{"formula": "ClMoO4Sm", "sg": "C2/m, #12", "xc": "r2SCAN", "first moment of the normalized samarium partial phonon density of states [cm⁻¹]": 130, "first moment of the normalized molybdenum partial phonon density of states [cm⁻¹]": 304, "first moment of the normalized oxygen partial phonon density of states [cm⁻¹]": 427, "first moment of the normalized chlorine partial phonon density of states [cm⁻¹]": 159}
{"formula": "FeO5SbSr", "sg": "C2/c, #15", "xc": "r²SCAN+U and HSE06", "maximum polar LO phonon wavenumber [cm⁻¹]": 812}
{"formula": "OZn", "sg": "R3m, #160", "xc": "r2SCAN", "high-frequency edge of the phonon DOS [cm⁻¹]": 563, "highest LO phonon frequency at Γ [cm⁻¹]": 563, "average phonon frequency [cm⁻¹]": 318, "Θ_D from the first moment of the phonon DOS [K]": 611, "width of the widest forbidden frequency range between phonon bands [cm⁻¹]": 117, "ZPVE [meV per atom]": 59.2, "measured": "OZn (P63mc): Debye temperature 440 K (calorimetric, adiabatic calorimetry below 20 K); OZn (wurtzite, P63mc): zone-centre LO phonon 574 cm⁻¹ (A1, bulk, Raman)"}
{"formula": "melilite-type Ca2Ge2O7Zn", "xc": "r2SCAN", "average electronic contribution to the dielectric constant": 3.13}
{"formula": "AlGeSe", "sg": "R-3m, #166", "xc": "HSE06+SOC", "electrical conductivity per relaxation time σ/τ of the undoped material at 600 K [×10¹⁸ per Ω m s]": 4.2e-05, "electrical conductivity per relaxation time σ/τ of the undoped material at 900 K [×10¹⁸ per Ω m s]": 0.0042}
{"formula": "LuYO2(O2)", "sg": "Cm", "xc": "r2SCAN", "remark": "signs depend on the cell's orientation", "second-order nonlinear coefficient d11 [pm/V]": -0.98, "second-order nonlinear coefficient d31 [pm/V]": 0.69, "second-order nonlinear coefficient d33 [pm/V]": 0.61, "second-order nonlinear coefficient d13 [pm/V]": -0.30, "second-order nonlinear coefficient d32 [pm/V]": 0.08, "second-order nonlinear coefficient d12 [pm/V]": 0.06}
{"formula": "F2Mg", "sg": "Pa-3, #205", "case": "holes", "xc": "r²SCAN+SOC", "remark": "The holes are so heavy that they may hop rather than move in bands, which the calculation assumes", "maximum S²σ/τ at 300 K [×10¹⁰ W/(m K² s)]": 21, "maximum S²σ/τ at 600 K [×10¹⁰ W/(m K² s)]": 30, "maximum S²σ/τ at 900 K [×10¹⁰ W/(m K² s)]": 30}
{"formula": "Rb2Te2", "sg": "P-62m, #189", "xc": "r²SCAN and r²SCAN+rVV10", "remark": "signs depend on the cell's orientation", "EO coefficient r11 [pm/V]": -0.22}
{"formula": "Ca2NbO6W", "sg": "P2_1/c, #14", "xc": "HSE06", "electronic part of the relative permittivity (ε_el)": 7.29, "index of refraction (n)": 2.70, "optical anisotropy Δn": 0.059, "reflectivity below the band gap": 0.211, "electronic polarizability [Å³ per formula unit]": 19.8}
{"formula": "Ir5Sn7", "sg": "I4mm, #107", "case": "at 600 K", "xc": "r2SCAN", "upper cut-off frequency enclosing 50% of the integrated spectral thermal conductivity κ(ω) for 100 nm grains [cm⁻¹]": 45, "upper cut-off frequency enclosing 90% of the integrated spectral thermal conductivity κ(ω) for 100 nm grains [cm⁻¹]": 107}
{"formula": "KY2CuS4", "sg": "Cmcm", "case": "holes", "xc": "r²SCAN+SOC", "remark": "The undoped crystal's own electrons and holes change the coefficient by 10 μV/K or more up to 10¹⁸ per cm³ at 900 K, and the second set's often at heavier doping and lower temperature too. Those values hang on the gap, and on giving electrons and holes the same relaxation time. r2SCAN usually makes a gap too narrow. HSE06 gives these bands a gap of 1.94 eV", "S at carrier concentration 1e+18 cm⁻³ and T = 900 K [uV/K]": 669, "S at carrier concentration 1e+19 cm⁻³ and T = 900 K [uV/K]": 532, "S at carrier concentration 1e+20 cm⁻³ and T = 900 K [uV/K]": 338, "S at carrier concentration 1e+21 cm⁻³ and T = 900 K [uV/K]": 170}
{"formula": "BiIn2O6Sc", "sg": "R3, #146", "case": "at 600 K", "xc": "r2SCAN", "κ_ph [W/m·K]": 2.4, "k_L (no isotope scattering) [W/m·K]": 2.4, "κ_L at 100 nm grain size [W/m·K]": 1.9, "phonon thermal diffusivity D_ph [mm²/s]": 0.81, "constant-volume heat capacity [MJ/(m³ K)]": 2.95, "anharmonic linewidth/frequency (heat-capacity-weighted, %)": 7.1}
{"formula": "Ba3O4Sr", "sg": "Cmmm, #65", "case": "free carriers (electrons)", "xc": "HSE06+SOC", "maximum S²σ/τ at 300 K [×10¹⁰ W/(m K² s)]": 9.3, "maximum S²σ/τ at 600 K [×10¹⁰ W/(m K² s)]": 28, "maximum S²σ/τ at 900 K [×10¹⁰ W/(m K² s)]": 53}
{"formula": "B12ClCs3H12", "sg": "R-3m, #166", "xc": "r2SCAN", "1D u_rms(Cs) at 298 K [Å]": 0.167, "1D u_rms(B) at 298 K [Å]": 0.133, "1D u_rms(H) at 298 K [Å]": 0.191, "1D u_rms(Cl) at 298 K [Å]": 0.177}
{"formula": "hexagonal H3Ho", "case": "free carriers (electrons)", "xc": "r²SCAN+SOC", "remark": "The undoped crystal's own electrons and holes change the coefficient by 10 μV/K or more up to 10¹⁹ per cm³ at 300 K, up to 10²⁰ at 600 K and up to 10²⁰ at 900 K, and the second set's often at heavier doping and lower temperature too. Those values, of which some even have their sign reversed, hang on the gap, and on giving electrons and holes the same relaxation time. r2SCAN usually makes a gap too narrow. In the DFT code and without spin-orbit coupling, HSE06 gives these bands a gap of 0.18 eV", "S at carrier concentration 1e+18 cm⁻³ and T = 300 K [uV/K]": 4, "S at carrier concentration 1e+19 cm⁻³ and T = 300 K [uV/K]": -43, "S at carrier concentration 1e+20 cm⁻³ and T = 300 K [uV/K]": -58}
{"formula": "BaHgO2", "sg": "R-3m, #166", "case": "at 600 K", "xc": "r2SCAN", "median mean free path (MFP) of heat-conducting phonons [nm]": 25, "thermal-conductivity-weighted median phonon group velocity [km s⁻¹]": 1.8, "median heat-carrier lifetime [ps]": 14}
{"formula": "C10H18O4Pb", "sg": "P-1, #2", "case": "free carriers (electrons)", "xc": "HSE06+SOC", "remark": "The electrons are so heavy that they may hop rather than move in bands, which the calculation assumes", "S at carrier concentration 1e+18 cm⁻³ and T = 300 K [uV/K]": -660, "S at carrier concentration 1e+19 cm⁻³ and T = 300 K [uV/K]": -461, "S at carrier concentration 1e+20 cm⁻³ and T = 300 K [uV/K]": -260, "S at carrier concentration 1e+21 cm⁻³ and T = 300 K [uV/K]": -48}
{"formula": "NiPdAs", "sg": "P-62m", "xc": "r2SCAN", "phonon energy at which the cumulative resistivity at 77 K reaches 50% of its total [meV]": 9.4}
{"formula": "L21 GaNi2Ti", "xc": "r2SCAN", "vibrational Helmholtz free energy at 50 K [meV per atom]": 32, "vibrational Helmholtz free energy at 100 K [meV per atom]": 29, "vibrational Helmholtz free energy at 200 K [meV per atom]": 11, "vibrational Helmholtz free energy at 298 K [meV per atom]": -17, "vibrational Helmholtz free energy at 600 K [meV per atom]": -147, "vibrational Helmholtz free energy at 1000 K [meV per atom]": -379}
{"formula": "Hf5Si4", "sg": "P4_12_12, #92", "xc": "r2SCAN", "remark": "without LO-TO splitting", "highest optical phonon frequency at Γ [cm⁻¹]": 414}
{"formula": "FeLaO6RuSr", "sg": "Pc, #7", "xc": "r²SCAN+U and HSE06", "electronic part of the relative permittivity (ε_el)": 6.19, "ε_ion": 21.0, "index of refraction (n)": 2.49, "optical anisotropy Δn": 0.055, "reflectivity below the band gap": 0.182, "electronic polarizability [Å³ per formula unit]": 18.5}
{"formula": "La3NTe3", "sg": "C2/m, #12", "xc": "r²SCAN+rVV10 and r²SCAN", "frequency of the most intense IR-active phonon [cm⁻¹]": 389, "intensity of the strongest IR band [km/mol]": 1797, "IR intensity summed over all modes [km/mol]": 6074, "maximum polar LO phonon wavenumber [cm⁻¹]": 503}
{"formula": "AuGaO2", "sg": "R-3m", "xc": "r2SCAN", "Ga–O nearest-neighbor distance [Å]": 2.00, "Au–O nearest-neighbor distance [Å]": 2.09}
{"formula": "CsAlO2", "sg": "Fd-3m", "case": "electrons", "xc": "r²SCAN+SOC", "S at carrier concentration 1e+18 cm⁻³ and T = 300 K [uV/K]": -360, "S at carrier concentration 1e+19 cm⁻³ and T = 300 K [uV/K]": -175, "S at carrier concentration 1e+20 cm⁻³ and T = 300 K [uV/K]": -61, "S at carrier concentration 1e+21 cm⁻³ and T = 300 K [uV/K]": -84}